Calculated properties

GaS [R-3m]
functional: r2SCAN+D3(BJ)
atomic volume: 21.6 Å³/atom
experiment: GaS (P63/mmc): volume = 21.57 Å³/atom (diffraction)

Ru2LaSiAs [I4mm], P = 4 GPa
functional: MS-PBEl
atomic volume: 17.5 Å³/atom

Zr3TiO [Pm-3m]
functional: PET-OMat-S (machine-learned potential)
atomic volume: 18.1 Å³/atom

Rh4Pt3Ir [R-3m]
functional: mBEEF
atomic volume: 13.9 Å³/atom

TaVW4Mo2 [P-4m2]
functional: r2SCAN+D3(BJ)
atomic volume: 15.5 Å³/atom

Heusler InPd2Mn, P = 2.5 GPa
functional: rMS-RPBEl
atomic volume: 15.9 Å³/atom

ordered Sn0.25Ge0.375Si0.375 [Pm]
functional: AM05
atomic volume: 24.5 Å³/atom

LiAgBiAsO6 [R3]
functional: HSE06 hybrid DFT
atomic volume: 13.3 Å³/atom

SnTiZn2O6 [R3]
functional: HSE06 hybrid DFT
atomic volume: 10.7 Å³/atom

Mg2SiGeSb4 [I-4]
functional: TM
atomic volume: 30.2 Å³/atom

orthorhombic TaLaO4
functional: PET-MAD-S 1.6 (machine-learned potential)
atomic volume: 13.6 Å³/atom
experiment: volume = 13.72 Å³/atom (diffraction)

W2V3 [R-3m]
functional: r2SCAN meta-GGA
atomic volume: 14.3 Å³/atom

fluorite-type CoSi2 [Fm-3m], +1% biaxial strain in the (001) plane
functional: AM05
atomic volume: 12.5 Å³/atom
experiment: unstrained CoSi2 (Fm-3m): volume = 12.87 Å³/atom (diffraction)

In2B3N5 [I-4m2], P = 2 GPa
functional: r2SCAN50+SOC
atomic volume: 8.7 Å³/atom

Pd7Ir [Fm-3m]
functional: GFN1-xTB (tight binding)
atomic volume: 15.6 Å³/atom

Nb4B2SnSe [P-6m2]
functional: GGA-PBEsol
atomic volume: 15.4 Å³/atom

ZrBaAs2O8 [P-3m1]
functional: PBEsol0
atomic volume: 15.9 Å³/atom

WNb [Cmmm], P = 5 GPa
functional: r2SCAN meta-GGA
atomic volume: 16.4 Å³/atom

Ni2YBaSi2 [P4mm]
functional: vdW-DF3-opt2
atomic volume: 20.5 Å³/atom

ZrHfWO6 [P312]
functional: PET-OMat-S (machine-learned potential)
atomic volume: 12.5 Å³/atom

Ba3S2Te [P-3m1]
functional: PET-OMAD-S+D3(BJ) (machine-learned potential)
atomic volume: 33.5 Å³/atom

NbScO4 [Cmc21]
functional: r2SCAN+rVV10
atomic volume: 12.5 Å³/atom

CuSrSi [P4/nmm]
functional: MS-B86bl
atomic volume: 22.0 Å³/atom

B2NP [P3m1], +3% equibiaxial strain in (10-10)
functional: optB88-vdW
atomic volume: 9.5 Å³/atom